{"compound": "Pb4SeTe3", "space_group": "#123", "system": "(110) plane strained biaxially by +3%, remaining dimensions unchanged", "method": "r2SCAN", "calculated band gap [eV]": 0.72}
{"compound": "MgGeN2", "space_group": "R-3m", "system": "-3% biaxial strain in the (10-10) plane", "observed": "MgGeN2 (Pna21): band gap 4.28 eV (film, optical transmittance)", "method": "WC", "calculated band gap [eV]": 2.42}
{"compound": "Co4PtAl5", "space_group": "#123", "method": "PBEsol", "calculated band gap [eV]": 0.00}
{"compound": "wurtzite gallium monophosphide", "system": "(10-10) plane strained biaxially by +3.6%, remaining dimensions unchanged", "observed": "GaP (P63mc): band gap 2.19 eV (nanostructure, film, 10 K, photoluminescence excitation)", "method": "SCAN0", "calculated band gap [eV]": 2.66}
{"compound": "KVBrCl5", "space_group": "#44", "method": "r²SCANh", "calculated band gap [eV]": 1.21}
{"compound": "Cd2GeSiP4", "space_group": "#82", "system": "under an applied pressure of 3 GPa", "method": "PBEsol+D3(BJ)", "calculated band gap [eV]": 1.26}
{"compound": "YCuZn", "space_group": "#63", "method": "r2SCAN", "calculated band gap [eV]": 0.00}
{"compound": "Co2SnGe2", "space_group": "#164", "system": "with the lattice vectors of Co2GaGe2", "method": "SCAN", "calculated band gap [eV]": 0.00}
{"compound": "SrSO4 (strontium sulphate)", "space_group": "#141", "system": "with the lattice vectors of CaSO4", "method": "PBEsol", "calculated band gap [eV]": 6.47}
{"compound": "AlBrI2", "space_group": "#2", "method": "HSE06+D3", "calculated band gap [eV]": 4.25}
{"compound": "wurtzite boron monophosphide", "space_group": "#186", "system": "+0.8% [0001] uniaxial strain", "observed": "unstrained BP (F-43m): band gap 2.0 eV (298 K)", "method": "rSCAN", "calculated band gap [eV]": 1.25}
{"compound": "NaCa2BiO", "space_group": "#123", "method": "B3PW91", "calculated band gap [eV]": 1.77}
{"compound": "CaPbHf2O6", "space_group": "#44", "method": "HSE06", "calculated band gap [eV]": 4.48}
{"compound": "AlBNAs", "space_group": "#160", "system": "(11-20) in-plane biaxial strain of -1%", "method": "MS2", "calculated band gap [eV]": 0.52}
{"compound": "NbPtCu4", "space_group": "#216", "system": "(110) in-plane biaxial strain of +0.8%", "method": "PBEsol", "calculated band gap [eV]": 0.00}
{"compound": "YZrN2", "space_group": "#166", "method": "HSE06", "calculated band gap [eV]": 0.00}
{"compound": "In3AlP2Sb2", "space_group": "#35", "system": "with the lattice vectors of In3AlP2As2", "method": "GW (G₀W₀@HSE06)", "calculated band gap [eV]": 1.15}
{"compound": "HfGe2", "space_group": "Cmcm", "system": "+2% uniaxial strain along [001], other dimensions held", "observed": "unstrained HfGe2 (Cmcm): band gap 0 eV (a metal, no gap)", "method": "HSE03+SOC", "calculated band gap [eV]": 0.00}
{"compound": "ZnPbF6", "space_group": "#148", "method": "AM05", "calculated band gap [eV]": 1.90}
{"compound": "MgCd2ZnSe4", "space_group": "#8", "method": "N12", "calculated band gap [eV]": 1.14}
{"compound": "CdO", "space_group": "R3m", "observed": "CdO (phase not stated): band gap 0.84 eV (low-temperature data where available)", "method": "CAM-B3LYP", "calculated band gap [eV]": 3.94}
{"compound": "Rh2Co3Ni", "space_group": "#12", "method": "HSE12s", "calculated band gap [eV]": 0.00}
{"compound": "Ca2ZnO3", "space_group": "Cmc21", "method": "PBEsol", "calculated band gap [eV]": 2.49}
{"compound": "Pb2ZnSnSe4", "space_group": "#166", "method": "TASK", "calculated band gap [eV]": 0.67}
{"compound": "Cd2MgHg2ZnS6", "space_group": "#8", "system": "(001) in-plane biaxial strain of -2%", "method": "r2SCAN", "calculated band gap [eV]": 1.23}
{"compound": "NaSr2LaSe4", "space_group": "#10", "system": "(001) in-plane biaxial strain of -1%", "method": "MS1", "calculated band gap [eV]": 1.93}
{"compound": "Sn7Ge6PbSi2", "space_group": "#6", "method": "PBEsol", "calculated band gap [eV]": 0.00}
{"compound": "FrYSe2", "space_group": "#166", "system": "+0.8% [11-20] uniaxial strain", "method": "mBEEF", "calculated band gap [eV]": 2.58}
{"compound": "Ga5Al2PAs6", "space_group": "#160", "method": "LDA", "calculated band gap [eV]": 0.71}
{"compound": "SbAs3O4F4", "space_group": "#1", "method": "rev-vdW-DF2", "calculated band gap [eV]": 3.42}
{"compound": "GeN2", "space_group": "Pa-3", "system": "on the lattice of SiN2", "method": "HSE06", "calculated band gap [eV]": 5.64}
{"compound": "Ta3RuN4", "space_group": "P-3m1", "method": "HSE06", "calculated band gap [eV]": 0.00}